According to LDA, tetragonal zircon BiVO4 [I41/amd] (-1.6% biaxial strain in the (001) plane) has a calculated smallest direct gap of 2.291 eV.
In the lab, BaSiN2 (Cmce) shows a band gap of 4.1 eV (powder, diffuse reflectance). According to HSE06, orthorhombic BaSiN₂ [Cmce] has a calculated smallest direct gap of 4.299 eV.